ZnHgWO4 in Cc by LDA => cell volume per atom 14.1 A^3/atom
PtZn2Cu4 in I4/mmm by r2SCAN => cell volume per atom 13.9 A^3/atom
HfAu in P4/nmm by HSE06 => cell volume per atom 19.4 A^3/atom
MgMnCo2 in P4/mmm, ε_biax = -0.75% in the (001) plane by HSE03 (remark: doubtful: it relaxed to a cell whose proportions differ from the given one's by over 8%) => cell volume per atom 15.3 A^3/atom
SrO4Br2 in Ccce by MACE-MPA-0+D3(BJ) (machine-learned potential) => cell volume per atom 19.3 A^3/atom
Cu2IrMg in P4/mmm by HSE03 => cell volume per atom 13.5 A^3/atom
TaB in Cmcm by r2SCAN+D3(BJ) => cell volume per atom 11.1 A^3/atom; vs observed: volume 11.21 Å³/atom (diffraction)
WCo2Ga in P4/mmm by MACE-MPA-0 (machine-learned potential) => cell volume per atom 12.4 A^3/atom
LaZn2Al2 in I4/mmm by r2SCAN+rVV10 => cell volume per atom 19.6 A^3/atom; vs observed: volume 20.29 Å³/atom (diffraction)
Sr2Ru2NiIrAs4 in C222, -3.6% biaxial strain in the (010) plane by LDA => cell volume per atom 18.3 A^3/atom
InGa3Te2S2 in P3m1, at 3 GPa by vdW-DF3-opt1 => cell volume per atom 24.6 A^3/atom
CdI2-type HfSe2, -0.5% uniaxial deformation along [0001] by PET-OMat-S+D3(BJ) (machine-learned potential) => cell volume per atom 24.2 A^3/atom
BaAgGe in P-6m2 by r2SCAN => cell volume per atom 28.9 A^3/atom
Y2S2Se in Immm by r2SCAN+D3(BJ) => cell volume per atom 27.2 A^3/atom
TaV2SiC4 in P3m1, ε_biax = +1% in the (10-10) plane by r2SCAN+SOC => cell volume per atom 11.9 A^3/atom
Mg5SSeTe3 in R3m, -1.6% uniaxial strain along [0001] by PBEsol => cell volume per atom 29.3 A^3/atom